First-principles data

## Hg₂ZnS₃ (mercury zinc sulfide) in Cmc2₁, at 300 K
r²SCAN results
a-axis lattice thermal conductivity: 0.62 W/(m·K)
phonon thermal conductivity along b: 0.67 W/(m·K)
lattice thermal conductivity along the c axis: 0.99 W/(m·K)

## InGaO₃ (indium gallium oxide) in R3̄, at 300 K
r²SCAN results
lattice thermal conductivity: 11 W/(m·K)
isotopically pure lattice thermal conductivity: 11 W/(m·K)
lattice thermal conductivity at a grain size of 100 nm: 6.1 W/(m·K)
thermal diffusivity α (lattice only): 4.0 mm²/s
constant-volume volumetric heat capacity ρc_v: 2.88 MJ/(m³ K)
heat-capacity-weighted anharmonic phonon linewidth as a percentage of frequency: 2.1

## Bi2Ga2Al2O9 in Pbam, at 300 K
r²SCAN results
lattice thermal conductivity: 6.4 W/(m·K)
isotopically pure lattice thermal conductivity: 6.5 W/(m·K)
lattice thermal conductivity at a grain size of 100 nm: 3.8 W/(m·K)
thermal diffusivity α (lattice only): 2.6 mm²/s
constant-volume volumetric heat capacity ρc_v: 2.44 MJ/(m³ K)
heat-capacity-weighted anharmonic phonon linewidth as a percentage of frequency: 1.6

## Ba4ZrAs4 in P42/nmc, at 600 K
r2SCAN+rVV10 results
lattice thermal conductivity: 0.72 W/(m·K)
isotopically pure lattice thermal conductivity: 0.72 W/(m·K)
lattice thermal conductivity at a grain size of 100 nm: 0.60 W/(m·K)
thermal diffusivity α (lattice only): 0.62 mm²/s
constant-volume volumetric heat capacity ρc_v: 1.17 MJ/(m³ K)
heat-capacity-weighted anharmonic phonon linewidth as a percentage of frequency: 4.8

## CaMgSn intermetallic in P4/nmm, at 600 K
r²SCAN results
a-axis lattice thermal conductivity: 2.3 W/(m·K)
phonon thermal conductivity along b: 2.3 W/(m·K)
lattice thermal conductivity along the c axis: 1.8 W/(m·K)

## ZnWO₄ (zinc tungsten oxide) in P2/c, at 300 K
r²SCAN results
a-axis lattice thermal conductivity: 4.2 W/(m·K)
phonon thermal conductivity along b: 2.6 W/(m·K)
lattice thermal conductivity along the c axis: 6.3 W/(m·K)
measured: thermal conductivity = 3.17 W/(m K) (along b, 300 K, steady-state longitudinal heat flow), thermal conductivity = 4.54 W/(m K) (along c, 300 K, steady-state longitudinal heat flow)

## α-Li₂MnS₄Sn, at 300 K
r²SCAN results
a-axis lattice thermal conductivity: 4.7 W/(m·K)
phonon thermal conductivity along b: 5.5 W/(m·K)
lattice thermal conductivity along the c axis: 7.3 W/(m·K)

## Ca₂ZnN₂ (calcium zinc nitride) in I4/mmm, at 600 K
r²SCAN results
lattice thermal conductivity: 5.8 W/(m·K)
isotopically pure lattice thermal conductivity: 6.0 W/(m·K)
lattice thermal conductivity at a grain size of 100 nm: 4.6 W/(m·K)
thermal diffusivity α (lattice only): 2.4 mm²/s
constant-volume volumetric heat capacity ρc_v: 2.46 MJ/(m³ K)
heat-capacity-weighted anharmonic phonon linewidth as a percentage of frequency: 3.5